We ran GGA-PBEsol on BaAlPO3F2 in P-62c and found that its computed Eg (direct) is 0.510 eV.
When NaBr in Fm-3m (on the lattice of AgBr) is calculated with HSE03, the computed Eg (direct) is 5.462 eV. When unstrained NaBr (Fm-3m) is measured, the band gap is 7.1 eV.
When Mg2PBr in R3m is calculated with GW (G0W0 from PBE), the computed Eg (direct) is 1.371 eV.
We ran DFT-LDA on GaBN2 in P-62m (under 1 GPa pressure) and found that its computed Eg (direct) is 2.079 eV.